DFT results

| Compound | Symmetry | Case | Theory | Remark | Result | experiment |
|---|---|---|---|---|---|---|
| Fe₂Co₂PtNi | Amm2, #38 | - | DFT (PBE) | - | volume 12.2 Å³/atom | - |
| Pr3CdC | Pm-3m | - | DFT (PBE) | - | volume 25.7 Å³/atom | - |
| CsAuBr₃ | C2/m, #12 | - | hybrid DFT (HSE06) | - | computed smallest direct gap 1.123 eV | CsAuBr3 (I4/mmm): band gap = 1.6 eV |
| Cd₅S₄Se | Imm2, #44 | - | TPSS | - | computed band gap 1.08 eV | - |
| InGaSe₃ | R3c, #161 | - | SevenNet-0 (machine-learned potential) | - | volume 25.6 Å³/atom | - |
| MoS₃ | - | freestanding sheet | HSE03 | - | computed smallest direct gap 1.989 eV | - |
| Cd5SeTe4 | R3m | - | DFT (PBEsol) | - | hole mass (harmonic mean over directions) 0.122 m_e | - |
| B1 LiCl | - | - | rev-vdW-DF2 | - | energy relative to the I4/mmm structure -70.98 meV/atom | - |
| cubic SrHfO₃ | - | - | DFT (PBEsol) | - | formation energy -3.45 eV/atom | SrHfO3 (monoclinic): formation enthalpy = -1783.6 kJ/mol (298 K) |
| half-Heusler LuPtBi | - | - | DFT (r2SCAN) | - | density of states within about 0.2 eV of the Fermi level 0.062 states/eV per atom | - |
| CdZn₄Te₅ | I4̄m2, #119 | uniaxial [001] strain of +0.5% | bond-order (force field) | - | volume 28.6 Å³/atom | - |
| MnP-type NiSi | Pnma, #62 | +2% isotropic strain within the (001) plane | GFN1-xTB (tight binding) | doubtful: it relaxed to a cell whose proportions differ from the given one's by over 8% | volume 14.1 Å³/atom | unstrained NiSi (Pnma): volume = 12.09 Å³/atom (diffraction) |
| LuMn₆Sn₄Ge₂ | P6/mmm, #191 | - | PET-OMat-S (machine-learned potential) | - | formation energy -0.24 eV/atom | - |
| Pb₂SSe | C2/m, #12 | - | SevenNet-l3i5 (machine-learned potential) | - | shear modulus (Hill average) 22.76 GPa; Young's modulus (Hill average) 59.09 GPa; Poisson's ratio (Hill average) 0.298; longitudinal speed of sound in a polycrystal 3.218 km/s; transverse speed of sound in a polycrystal 1.726 km/s; elastic Debye temperature 187.8 K | - |
| YAs₃O₈ | Cm, #8 | - | MACE-MPA-0 (machine-learned potential) | - | lowest optical phonon at the zone centre (negative if imaginary) 58.46 cm⁻¹ | - |
| AlB₃N₄ | P6̄m2, #187 | - | DFT-LDA | - | electron effective mass 0.79 m_e | - |
| PtCoNi₂B₂ | Fmm2, #42 | - | DFT (PBEsol) | - | formation energy -0.25 eV/atom | - |
| Ta₃Hf₂C₅ | I4/mmm, #139 | - | DFT (r2SCAN) | - | density 13.72 g/cm³; mean distance to the nearest neighbour 2.235 Å; lattice constant a 3.205 Å; lattice constant c 22.61 Å; mean distance from the Hf site to its 6 nearest neighbours 2.281 Å | - |
| Ba₂CuCrF₈ | Fmmm, #69 | -0.75% isotropic strain within the (100) plane | DFT (PBE) | - | longest distance from F to its first shell of neighbours 1.956 Å; strain normal to the (100) plane 0.727 % | - |
| MnFe₂Ni₅ | C222, #21 | +1% isotropic strain within the (001) plane | DFT (PBEsol) | - | magnetic moment 1.44 μB/atom | - |
| CuPt-ordered InGaP₂ | - | - | GFN1-xTB (tight binding) | - | volume 24.1 Å³/atom | - |
| Rb2TaNbO6 | Fm-3m | - | HSE06@PBE | - | computed band gap 3.57 eV | - |
| LaYCu₂Sb₄ | P4mm, #99 | uniaxial [100] strain of +1.2% | MACE-MPA-0 (machine-learned potential) | - | volume 24.3 Å³/atom | - |
| Ge2Sb2Te5 | Cm | - | DFT (PBE) | - | density 5.889 g/cm³; mean distance to the nearest neighbour 2.852 Å; lattice constant a 13.68 Å; lattice constant b 6.111 Å; lattice constant c 9.643 Å; β of the conventional cell 134.1 ° | Ge2Sb2Te5 (phase not stated): density = 6.15 g/cm³ (approximate) |